When Mo4Zn5Ga5 (space group Cmmm, orthorhombic) is calculated with DFT-r2SCAN, the volume is 15.8 A^3/atom. We ran r2SCAN+U on Mg2CrTi2O8 (space group P2_1/c, monoclinic) and found that its enthalpy of formation is -2.89 eV per atom. We ran r2SCAN+U on Cs5NiO2(O2)2 (space group P-1) and found that its volume is 24.9 A^3/atom. When Rb2Zn2P2Cl (space group I4/mmm) is calculated with DFT-PBEsol, the calculated density is 3.98 g cm⁻³, the formation energy ΔE_cp relative to the most competing phases is 59 meV per atom and the density of states at the Fermi energy is 0.17 per eV per atom. When HfTaSi (space group Ima2, orthorhombic) is calculated with DFT-r2SCAN, the volume is 17.1 A^3/atom. When LiAgAl2S4 (space group I-4, tetragonal) is calculated with HSE06+D3, the total magnetic moment per atom is 0.00 μB per atom. We ran DFT-r2SCAN on Al2O3 (space group Cmc21) (temperature: 300) and found that its c-axis lattice thermal conductivity at 300 K from the Boltzmann transport equation with r2SCAN is 36.61 W/m·K. Experimentally, Al2O3 (sapphire, R-3c) has a thermal conductivity of 40 W/(m K) (single crystal, along c, 298 K). When CdSnP2 (space group P-4m2) (temperature: 300, grain: 20) is calculated with Boltzmann equation in PET-MAD, on a structure that the potential relaxed and DFT didn't, the average lattice thermal conductivity at 300 K for a grain size of 20 nm (BTE, machine-learning potential) is 3.44 W/m·K. We ran r2SCAN+rVV10 on IrIn3 (space group P4_2/mnm, tetragonal) and found that its calculated E_g is 0.00 eV. As measured, IrIn3 (P42/mnm) has a band gap of 0 eV (metallic, no gap). We ran DFT-r2SCAN on alpha-nickel sulphide (space group P6_3/mmc, hexagonal) (temperature: 300) and found that its four-phonon contribution to the total scattering rate of heat-carrying phonons at 300 K (BTE, r2SCAN) is 7.0 %, its cutoff MFP giving half of the total lattice thermal conductivity at 300 K by the BTE with the r2SCAN meta-GGA is 11.9 nm and its increase in κ_L from natural abundance to isotopically pure at 300 K in r2SCAN is 1.9 %. When NiPtO3 (space group P2_1/c, monoclinic) is calculated with r2SCAN+U, the enthalpy of formation is -0.89 eV per atom. We ran Boltzmann equation in r2SCAN on MgZrN2 (space group R-3m, rhombohedral) (temperature: 300) and found that its Tr(κ_L)/3 (r2SCAN, T = 300 K) is 15.7 W/m·K, its minimum principal component of κ_ph(300 K) from the BTE at the r²SCAN level is 10.53 W/m·K, its κ_L anisotropy (max/min) at 300 K from the r²SCAN phonon BTE is 1.74, its average phonon linewidth-to-frequency ratio at 300 K from the Boltzmann transport equation with r2SCAN is 1.98 % and its relative coherence contribution to the lattice thermal conductivity at 300 K (BTE, r2SCAN) is 1.76 %. We ran DFT-r2SCAN on Ag2HgSiTe4 (space group Pmn2_1, orthorhombic) and found that its volume is 31.6 A^3/atom. We ran DFT-r2SCAN on the (20-1) Sc2InS4 surface (space group C2/m, monoclinic) (remark: may be polar) and found that its surface energy σ is 0.44 J/m2. We ran DFT-r2SCAN on YMgSeS (space group Cmcm, orthorhombic) and found that its transport spin polarization (negative if minority spins dominate) is 0.00 %, its ω_p,min over all directions is 1.14 eV, its ω_p (maximum over directions) is 4.78 eV, its resistivity scaling figure of merit ρ_0 × λ is 26.5 10⁻¹⁶ Ω m², its minimum ρλ over the transport axes is 14.1 10⁻¹⁶ Ω m² and its product of bulk resistivity and mean free path along the least favourable axis is 183.6 10⁻¹⁶ Ω m². We ran r2SCAN+rVV10 on HgGa2Si6Se2 (space group R-3m, rhombohedral) and found that its formation energy ΔE_cp relative to the most competing phases is 29 meV per atom.